Calculated properties

Formula & Symmetry & Case & measured & Functional & Result \\
\hline
SnI2O6F2 & P21 & sheet, 1 layer & - & rVV10 & conduction band minimum below the vacuum level 4.37 eV \\
YAlO3 & - & (010) film, about 11 Å thick (on the ordered crystal's own axes), with Se for the outermost O & - & HISS & calculated Eg (direct) 2.189 eV \\
Ra2Bi3SbO12 & C2 & - & - & r2SCAN & mean atomic volume 17.8 Å³/atom \\
hexagonal lithium carbonate & P63/mmc, No. 194 & - & Li2CO3 (C2/c): volume = 9.88 Å³/atom (diffraction) & HSE06 & mean atomic volume 9.6 Å³/atom \\